formula & space group & system & observed & method & remark & result \\
\hline
WMoS$_2$Se$_2$ & P3m1 & +0.5% biaxial strain in the (0001) plane & WMoS2Se2 (alloy, P63/mmc): optical gap = 1.74 eV (nanostructure, UV-Vis absorbance) & optB88-vdW & - & calculated band gap 0.71 eV \\
B2Al2N3P & Pm & - & - & PBE+D3(BJ) & doubtful: it includes the strain energy of another functional's geometry & E$_{form}$ -0.86 eV/atom \\
4H-silicon carbide & P6$_3$mc & +1.2% biaxial strain in the (0001) plane & unstrained SiC (cubic, F-43m): smallest direct gap = 6.0 eV (300 K) & HSE06@PBE & - & calculated smallest direct gap 4.421 eV \\
TiVW$_2$N$_2$ & C222$_1$ & - & - & MS2 & doubtful: it includes the strain energy of another functional's geometry & E − E(Imm2 ordering) -4.197 meV atom⁻¹ \\
MgZnSe$_2$ & R3m & at 4.5 GPa & - & GLLB-SC & - & effective mass of electrons 0.17 m₀ \\
W$_6$Mo & Fmmm & +0.75% uniaxial strain along [010] & - & EAM (force field) & - & strain energy 1.094 meV atom⁻¹; stress along the uniaxial loading direction (positive for tension) 2.954 GPa \\
SiGe & Cm & - & - & SCAN & - & mean atomic volume 21.3 A^3/atom \\
Ga$_2$AlP$_3$ & I-4m2 & - & - & RPBE & - & mean atomic volume 21.7 A^3/atom \\
Zn$_4$S$_3$O & Cm & +1.2% biaxial strain in the (010) plane & - & PBEsol+D3 & - & harmonic mean of the directional hole effective masses 0.394 m₀; strain energy 2.315 meV atom⁻¹; mean in-plane stress σ$_∥$ (positive = tensile) 1.811 GPa \\
YSc$_3$Al$_2$N$_6$ & C2 & -1% biaxial strain in the (001) plane & - & DFT-PBEsol & - & harmonic mean of the directional hole effective masses 0.413 m₀ \\
InAlPAs & Pmm2 & -0.5% uniaxial strain along [001] & - & DFT-PBEsol & - & lowest optical phonon frequency at Γ (imaginary shown as negative) 76.02 cm⁻¹ \\
TiTa & P-6m2 & - & - & PET-MAD-S 1.6 (machine-learned potential) & - & mean atomic volume 17.9 A^3/atom \\
Al5GaP6 & P31m & - & - & DFT-PBE & - & B$_0$ 82 GPa \\
Cu2CdSnS4 & P-3m1 & at 5 GPa & Cu2CdSnS4 (stannite, I-42m) at ambient pressure: band gap = 1.24 eV (300 K, direct, average or recommended value) & hybrid DFT (HSE06) & - & calculated band gap 0.00 eV \\
Sn$_4$S$_2$SeTe & I-4m2 & on the lattice of Ge4S2SeTe & - & DFT (r2SCAN) & doubtful & electronic density of states near the Fermi level (within about 0.2 eV) 0.130 states/eV per atom \\
HfO2 & Pca21 & +2.4% biaxial strain in the (010) plane & unstrained HfO2 (P21/c): highest zone-centre phonon = 773 cm⁻¹ (Raman scattering) & DFT-PBEsol & without LO-TO splitting & highest optical phonon frequency at Γ 730 cm⁻¹ \\